Formula  Symmetry  Case  Method  Remark  E_f [eV per atom]  expt.
2H-TaS₂  -  -  rSCAN  doubtful: it includes the strain energy of another functional's geometry  -1.23  formation enthalpy = -354 kJ/mol (powder, Kubaschewski's thermochemical tables)
NiCoHf₂  Amm2, orthorhombic  -  LAK  doubtful: it includes the strain energy of another functional's geometry  -0.25  -
ordered Al₀.₅In₀.₅Se  P4/mmm, tetragonal  1 + 1 superlattice  LDA  -  -0.42  -
ZnNb₃  Pm3̄n, cubic  -  HSE  doubtful: it includes the strain energy of another functional's geometry  0.00  -
ZrHfSe₂Te₂  P3m1, trigonal  1 + 1 superlattice  r2SCAN+D3(BJ)  -  -1.29  -
ScAlTe2  P-3m1  4 + 4 superlattice  mBEEF  -  -0.69  -
Cu3Li  Pm-3m  -  LDA  doubtful: it includes the strain energy of another functional's geometry  -0.01  -
AgPN₂  I4̄2d, tetragonal  -  r²SCAN  doubtful: two programs disagree under PBEsol  -0.23  -
Ta₂S  P4/nmm, tetragonal  -  rVV10  -  -0.61  -
full-Heusler AlFeCo₂  -  -  PET-OMat-S (machine-learned potential)  -  -0.36  AlFeCo2 (alloy, Pm-3m): formation enthalpy = -90 kJ/mol (298 K, high-temperature direct synthesis calorimetry)
Bi₂CuFe₃Sb₂Te₄  Pm, monoclinic  1 + 1 superlattice  SevenNet-0 (machine-learned potential)  not the ground state; doubtful: it relaxed to a cell whose proportions differ from the given one's by over 8%  0.14  -
Zr₂TeSeS₂  Pm, monoclinic  1 + 1 superlattice  LDA  doubtful: it includes the strain energy of another functional's geometry  -1.37  -
HfCrCN  I4̄m2, tetragonal  1 + 1 superlattice  r2SCAN+rVV10  -  -0.96  -
Ag2AuSn  P3m1  -  PET-OMAD-S (machine-learned potential)  -  0.07  -
AuAgLa₂O₄  P1̄, triclinic  1 + 1 superlattice  HSE  -  -2.29  -
NaKPo  P4/nmm, tetragonal  -  r²SCAN  -  -1.07  -